Computed values

## CBr3F (space group Pnma, No. 62)
GLLB-SC results
remark: doubtful
reciprocal of the direction-averaged inverse hole effective mass: 3.645 m_0

## Hf3Ca4O10 (space group I4/mmm, No. 139)
MGGAC results
reciprocal of the direction-averaged inverse hole effective mass: 1.427 m_0

## C4H2N4S4 (space group C2/c)
HSE06+D3 results
remark: doubtful
reciprocal of the direction-averaged inverse hole effective mass: 4.023 m_0

## AlScCl6, atomically thin sheet, +3% biaxial strain in its plane
DFT (PBEsol) results
remark: doubtful
reciprocal of the direction-averaged inverse hole effective mass: 2.393 m_0

## wollastonite-type CaGeO3, +0.8% biaxial strain in the (001) plane
DFT (PBEsol) results
remark: doubtful
reciprocal of the direction-averaged inverse hole effective mass: 4.696 m_0

## Ta2YLaO8 (space group C2, No. 5), -1% biaxial strain in the (001) plane
DFT (r2SCAN) results
remark: doubtful
reciprocal of the direction-averaged inverse hole effective mass: 2.067 m_0

## Zn4SbP3Cl4 (space group Cm, No. 8)
rev-vdW-DF2 results
reciprocal of the direction-averaged inverse hole effective mass: 0.384 m_0

## Ta2BaSe2S4 (space group Cm, No. 8)
MS-B86bl results
reciprocal of the direction-averaged inverse hole effective mass: 0.532 m_0

## Sn3Br4I2 (space group P-3m1), +2% biaxial strain in the (0001) plane, other dimensions held
DFT (r2SCAN) results
reciprocal of the direction-averaged inverse hole effective mass: 1.206 m_0

## Sc2MgSiO6 (space group R-3, No. 148)
DFT (PBEsol) results
remark: doubtful
reciprocal of the direction-averaged inverse hole effective mass: 2.380 m_0

## orthorhombic GeS, +3.6% shear strain between [100] and [010]
optB88-vdW results
reciprocal of the direction-averaged inverse hole effective mass: 1.065 m_0
experiment: unstrained GeS (orthorhombic layered, Pnma): hole mass 2.44 m_e (along c, 77 K, ARPES)

## SnZnO2 (space group Imma, No. 74)
DFT (LDA) results
reciprocal of the direction-averaged inverse hole effective mass: 1.002 m_0